DFT results

hexagonal SnMn3 | HSE | B0 63 GPa [experiment: bulk modulus 64.5 GPa (hexagonal kagome, antiferromagnetic, single crystal, 300 K, resonant ultrasound spectroscopy)]
BiInCs2Br6 in Fm-3m, biaxially strained by -1% in the (001) plane | GGA-PBEsol | E(ε) − E(0) 1.333 meV per atom | mean in-plane normal stress in the tension-positive convention -0.513 GPa
Bi4Se7S in Cm, -1.6% uniaxial strain along [010] | rev-vdW-DF2 | orientationally averaged effective hole mass (harmonic average) 0.235 m₀ | E(ε) − E(0) 1.283 meV per atom | σ_uniaxial (tensile > 0) -0.915 GPa
CdHg3MgSe5 in Imm2, at 4.5 GPa | B3LYP (remark: doubtful) | extinction coefficient κ (λ = 589 nm) 0.457 | optical constant n at 193 nm 2.484
eriochalcite (H4CuO2Cl2), P = 7.5 GPa | r²SCAN+D3(BJ) | maximum local spin moment 0.662 Bohr magnetons
Ag3Zn6Ga2BO12 in I222, +2.25% biaxial strain in the (010) plane | HSE | calculated energy gap 1.70 eV
Ni4CuSe8 in F-43m | PBEsol+DMFT | maximum dynamically screened moment of a d shell in the paramagnetic state 0.106 Bohr magnetons | maximum instantaneous local moment of a d shell 1.095 Bohr magnetons | quasiparticle mass enhancement factor m*/mb 1.145
NiPtFeTi in P4mm | r²SCAN | theoretical density 10.92 g/cm3 | mean NN distance 2.496 Å | lattice parameter a 3.207 Å | lattice constant c 5.287 Å | mean distance d_avg of the 14 nearest atoms from the Ti site 2.804 Å
AuAgN2O6 in P2, P = 4 GPa | HSE | calculated min. direct gap 2.334 eV
InLi2RbF6 in R-3 | G0W0+BSE | lowest direct exciton binding energy 2.660 eV | first bright exciton energy EX 7.348 eV | real part of the complex refractive index at 589 nm with excitonic effects 1.383
SnThS3 in P21/m | MACE-MPA-0 (machine-learned potential) (remark: without LO-TO splitting) | highest phonon wavenumber at q = 0 (without LO–TO splitting) 298 cm-1
Ba2RhPdSn4 in Amm2, -1.5% biaxial strain in the (100) plane | r²SCAN | V/N 26.9 Å³ per atom
Al6PtRh5 in Cmmm | r²SCAN | lattice parameter a 4.135 Å | b lattice parameter 12.41 Å | lattice constant c 6.275 Å | theoretical density 8.986 g/cm3 | mean NN distance 2.579 Å
C14H24Si2 in C2/m | HSE06+D3 | calculated min. direct gap 5.782 eV | orientationally averaged effective hole mass (harmonic average) 2.966 m₀
TiCo4Al3 in P4/mmm | r²SCAN | lattice parameter a 5.650 Å | lattice constant c 2.921 Å | theoretical density 6.492 g/cm3 | mean NN distance 2.474 Å | shortest center-to-vertex distance in the Co coordination polyhedron 2.474 Å | longest Co–neighbour distance in the first coordination sphere 2.475 Å
AgCo in R-3m, moments aligned ferromagnetically | mBEEF (remark: doubtful: it includes the strain energy of another functional's geometry) | ΔHf 0.37 eV per atom
IrFe4Ti in F-43m | HSE (remark: doubtful) | mean density of states in a window of roughly ±0.2 eV centred on EF 0.556 states/eV per atom | spin polarisation of the electronic states near the Fermi level -31.39 % | maximum local spin moment 2.816 Bohr magnetons
N-Nb2O5 in C2/m | r²SCAN | V/N 14.1 Å³ per atom [experiment: Nb2O5 (C2/c): volume 11.91 Å³/atom (diffraction)]
Al2InScCu4S4Se4 in C2 | r²SCAN | electron effective mass 0.21 m₀
Ti5Ta in Amm2 | rSCAN | mean density of states in a window of roughly ±0.2 eV centred on EF 1.273 states/eV per atom
BaMgF4 in Cmcm | vdW-DF2 | calculated min. direct gap 6.794 eV [experiment: BaMgF4 (Cmc21): optical gap 9.5 eV (absorption onset from transmission and excitation spectra)]
ordered Hf2NiAs0.75P0.25 in Cm, biaxially strained by -0.75% in the (001) plane | SevenNet-l3i5 (machine-learned potential) | V/N 17.0 Å³ per atom
CdLiBN2 in I-4m2 | HSEsol | V/N 14.5 Å³ per atom
NiAlNa2O4 in P2/m, P = 2 GPa | MACE-MPA-0+D3(BJ) (machine-learned potential) (remark: not the ground state) | V/N 9.5 Å³ per atom
zinc-blende HgSe in F-43m, +3% shear strain between [001] and [110] | GGA-PBEsol | calculated energy gap 0.00 eV [experiment: unstrained HgSe (F-43m): band gap 0.0 eV (zero-gap material)]
ordered K0.5Rb0.5CdIrCl6 in C2 | PET-OMat-S (machine-learned potential) | V/N 30.1 Å³ per atom
Ba2SrAs2 in P-3m1 | LDA (VWN) | calculated min. direct gap 0.526 eV
K2TeBrCl5 in I4mm | evGW0@r²SCAN | calculated energy gap 4.14 eV
AlCuTe2 in I-42d | PBEsol+D3 | orientationally averaged effective hole mass (harmonic average) 0.252 m₀
CdCN2 in P63/mmc | LDA (remark: doubtful) | orientationally averaged effective hole mass (harmonic average) 1.265 m₀
AgZrF6 in Fm-3m | GGA-PBEsol | V/N 18.4 Å³ per atom
LaLu5IrSe2 in Amm2 | HSE (remark: doubtful: it includes the strain energy of another functional's geometry) | ΔHf -0.93 eV per atom